Crystal  Space group  Case  Functional  Remark  Electron affinity [eV]  measured
orthorhombic Mg5SSe4  Immm  (010) facet, 10.8 Å film  sX-LDA  -  3.52  -
monoclinic Ga2In3As4Sb  Cm  (010) facet, 4.2 Å film  HISS  -  3.41  -
InLiI4O12  -  ultrathin sheet  r2SCAN  -  3.49  -
YFeF6  Fm-3m  (001) surface, 12.3 Å film  HSE06  -  5.39  -
tetragonal TiBa2Se4  I4/mmm  (100) facet, 12.3 Å film  optB88-vdW  doubtful: the cell's symmetry or starting geometry may have kept it from a lower structure  4.41  -
orthorhombic Ag3AsSe4  Pmn21  (100) facet, 4.0 Å film  HLE17  -  5.62  -
monoclinic PbCs2Br4  C2/m  (100) facet, 18.7 Å film  TASK  -  1.36  -
tetragonal Cd4MgO5  I4/mmm  (110) facet, 6.9 Å film  HSE06  -  3.94  -
monoclinic MnGeS4  C2/m  ultrathin sheet, 2 layers  HSE06  doubtful  6.24  -
monoclinic Ga3InSe3S  Pm  ultrathin sheet, 2 layers  rVV10  doubtful  4.55  -
CsRbZn2P2  P-3m1  (11-20) surface, 8.1 Å film  HISS  -  1.65  -
rocksalt potassium bromide  Fm-3m  (001) facet, 16.4 Å film  SCAN  -  1.15  KBr (Fm-3m): electron affinity = 0.9 eV (published photoelectric threshold minus luminescence-excitation gap)
hexagonal LuRbO2  P63/mmc  (11-20) facet, 8.5 Å film  r2SCAN  -  0.83  -
monoclinic CsHSe  P21/m  (100) facet, 9.5 Å film  PBEsol  -  1.51  -
ZnO2  Pa-3  (110) surface, 3.4 Å film  HSE06  -  3.66  -
tetragonal Cd5SeTe4  I-4m2  (100) facet, 9.1 Å film  PBEsol  -  4.01  -
monoclinic zirconium oxide  -  (001) facet, 7.8 Å film  PBEsol  -  3.31  ZrO2 (phase not stated): electron affinity = 2.4 eV
monoclinic SnPbS2  C2/m  (010) facet, 4.1 Å film  HISS+SOC  -  3.36  -
trigonal IrBaSbO6  P312  (11-20) facet, 10.6 Å film  HSE06  -  4.71  -
monoclinic Cu2TeSe3  Cc  (010) facet, 5.7 Å film  TM  -  4.66  -
Ag2HgGeS3Se  Cm  (010) surface, 15.9 Å film  PBEsol  -  5.22  -
Sr2AsI  -  (11-20)-cut slab, about 9 Å thick (on the ordered crystal's own axes), with N for the outermost As  rev-vdW-DF2  -  1.99  -
monoclinic PtTiSe4  C2/m  ultrathin sheet, 1 layer  rVV10  -  4.94  -
monoclinic RuCs4O4  C2/m  (010) facet, 9.9 Å film  r2SCAN  -  2.74  -